DFT results

Compound & Symmetry & Theory & Remark & Result & experimental value \\
\hline
VRuO4 & Cmmm & CHGNet 0.3.0 (machine-learned potential) & doubtful: it relaxed to a cell whose proportions differ from the given one's by over 8% & average volume per atom 10.7 Å^3/atom & - \\
ordered ZnSn0.5Ge0.5O3 & R3 & PBE0 & - & theoretical E_gap 3.93 eV & - \\
Ag2AlGaSe4 & I-42m & SevenNet-l3i5 (machine-learned potential) & - & energy relative to the I-4 ordering 25.73 meV/atom & - \\
ordered Mg0.25Zn0.75O & Pm & DFT-PBEsol & - & theoretical E_gap 1.22 eV & Mg0.25Zn0.75O (alloy, wurtzite, P63mc): band gap 3.8 eV (film, 300 K, optical absorption) \\